DFT results

Hg2InCl (Cmcm) | HSE | calculated band gap including spin-orbit coupling 0.00 eV
BaSn3 (P6_3/mmc) | r²SCAN | calculated band gap including spin-orbit coupling 0.00 eV; vs experimental value: band gap 0 eV (metallic, no gap)
Sr3La3ScTe8 (R-3m) | HSE | calculated band gap including spin-orbit coupling 0.00 eV
Ca3AgSn (Cmcm) | r²SCAN | calculated band gap including spin-orbit coupling 0.00 eV
Ti2TaAg (P4/mmm) | r²SCAN | calculated band gap including spin-orbit coupling 0.00 eV
SrAgTe2S4 (I-42m) | r²SCAN | calculated band gap including spin-orbit coupling 0.00 eV
Ca2La3Sb3 (P63/mcm) | r2SCAN+rVV10 | calculated band gap including spin-orbit coupling 0.00 eV
NbCuAuZn (P4mm) | r²SCAN | calculated band gap including spin-orbit coupling 0.00 eV
BaAgTe2 (P4/nmm) | HSE | calculated band gap including spin-orbit coupling 0.00 eV
ScZrAu2 (P4/mmm) | r²SCAN | calculated band gap including spin-orbit coupling 0.00 eV
Ba3Pd8Au (R3m) | r²SCAN | calculated band gap including spin-orbit coupling 0.00 eV
Sc6P2Te3Se (C2/m) | HSE | calculated band gap including spin-orbit coupling 0.00 eV